formula, symmetry, system, observed, theory, remark, result
ordered PtS1.5Se0.5, P3m1, -, -, rVV10, -, minimum optical phonon frequency ω_min at the Γ point (imaginary modes negative) 34.83 cm^-1
PbFCl-type SrFCl, -, -, -, HSE06@PBE, -, calculated E_gap 7.3 eV
TiW3 intermetallic, P2/m, uniaxial [001] strain of +0.75%, -, LDA, -, electronic density of states near the Fermi level (within about 0.2 eV) 0.855 states/eV per atom; E_strain 0.640 meV/atom; stress along the uniaxial loading direction (positive for tension) 1.930 GPa
Sn2PtS5Se, Cm, (100) in-plane biaxial strain of +1%, -, PBE+D3(BJ), -, calculated lowest direct band-gap energy E_dir 1.124 eV
Ru11Pt intermetallic, Pmm2, uniaxial [100] strain of +1.5%, -, LDA, -, electronic density of states near the Fermi level (within about 0.4 eV) 0.879 states/eV per atom
hafnium tantalum carbide (HfTa3C4), Pm-3m, (111) in-plane biaxial strain of +1%, -, SevenNet-0 (machine-learned potential), -, minimum optical phonon frequency ω_min at the Γ point (imaginary modes negative) 51.78 cm^-1
Li3Mn2Zn3 intermetallic, P4mm, -, -, LDA, doubtful: it includes the strain energy of another functional's geometry, E_f 0.3 eV atom⁻¹
ZrMoSn2S4Se4, P3m1, -, -, rev-vdW-DF2, -, E_f -0.7 eV atom⁻¹
MgSiAs2O8, Amm2, uniaxial [010] strain of -1%, -, mBJ, doubtful, directionally averaged hole effective mass (harmonic mean) 3.617 mₑ
CuAg2TeS3Br, Cm, -, -, PBE, without LO-TO splitting, highest Γ-point phonon frequency 327 cm^-1
ordered In0.5Ga0.5As, Pmm2, -, -, LDA, -, volume 25 Å³/atom
Al2NP, R3m, -0.5% uniaxial strain along [11-20], -, PBE+D3(BJ), -, minimum optical phonon frequency ω_min at the Γ point (imaginary modes negative) 149.2 cm^-1
TiRuIrAl, P4mm, +2.4% biaxial strain in the (110) plane, -, PBEsol, without LO-TO splitting, highest Γ-point phonon frequency 384 cm^-1
tetragonal WSi2, -, uniaxial [001] strain of +2%, -, LDA (VWN), -, electronic density of states near the Fermi level (within about 0.2 eV) 0.108 states/eV per atom
calcium titanium oxide (CaTiO3), R3m, -, "CaTiO3 (orthorhombic perovskite, Pnma): smallest direct gap = 3.5 eV (Gamma-Gamma, approximate)", HSE03, -, calculated lowest direct band-gap energy E_dir 4.211 eV
In2Ga2SSe3, P3m1, (0001) in-plane biaxial strain of -2%, -, vdW-DF, -, effective mass of electrons 0.13 mₑ
fluorite-type LuH2, Fm-3m, "+1% biaxial strain in the (111) plane, other dimensions held", -, CHGNet 0.3.0 (machine-learned potential), -, E_strain 1.211 meV/atom; mean in-plane stress σ_∥ (positive = tensile) 1.668 GPa
Al3B3N5P, P3m1, -, -, rev-vdW-DF2, -, volume 13 Å³/atom
potassium telluride (K2Te), Fm-3m, "[001], [110] shear strain component = +5.4%", -, PBE, -, E_strain 2.754 meV/atom; shear component of the stress tensor 0.350 GPa
Sb2SSeTe, -, "sheet, biaxially strained in plane by +3%", -, LDA, -, calculated E_gap 0.6 eV
magnesium sulfide (MgS), P6_3mc, "+3% (0001) biaxial strain, out-of-plane dimension fixed", -, PBEsol, -, effective mass of electrons 0.25 mₑ
scandium aluminum oxide (ScAlO3), -, sheet, -, PBEsol, doubtful, valence band maximum below the vacuum level 7.9 eV
jadeite (NaAlSi2O6), -, (001) in-plane biaxial strain of -0.75%, -, r2SCAN, -, effective mass of electrons 0.44 mₑ
lead strontium ruthenium oxide (PbSrRu2O6), Fm-3m, -, -, PBEsol, -, volume 12 Å³/atom
scandium aluminum indium nitride (Sc3Al2InN6), C2/m, -, -, PBEsol, doubtful, average electronic part of the relative permittivity 9.302
low cristobalite (SiO2), -, -, volume = 14.27 Å³/atom (diffraction), rigid-ion Morse (force field), -, volume 13 Å³/atom
ZnSiO3, C2/m, -, -, rigid-ion Morse (force field), -, minimum optical phonon frequency ω_min at the Γ point (imaginary modes negative) -204.5 cm^-1
lanthanum iron oxide (LaFeO3), R-3c, at p = 3 GPa, "LaFeO3 (Pnma): ordered moment = 4.4 μB (for Fe, at 110 K, by neutron diffraction, on a polycrystal)", SCAN, -, electronic density of states near the Fermi level (within about 0.2 eV) 0.311 states/eV per atom; spin polarization P close to the Fermi level -46.81 %; maximum atom-resolved spin moment 3.505 μ_B
SnCSi2O8, C2, (001) in-plane biaxial strain of -0.75%, -, PBE, -, volume 13 Å³/atom
vanadium selenide (VSe2), -, sheet, -, PBE+rVV10L, -, electronic density of states near the Fermi level (within about 0.2 eV) 0.480 states/eV per atom; spin polarization P close to the Fermi level -9.85 %; maximum atom-resolved spin moment 0.750 μ_B
tantalum germanide (TaGe2), I4/mmm, at p = 9 GPa, -, PBEsol, -, electronic density of states near the Fermi level (within about 0.2 eV) 0.480 states/eV per atom
4H-SiC, P63mc, +0.8% uniaxial strain along [1-100], unstrained SiC (R3m): volume = 10.36 Å³/atom (diffraction), Vashishta (force field), -, volume 10 Å³/atom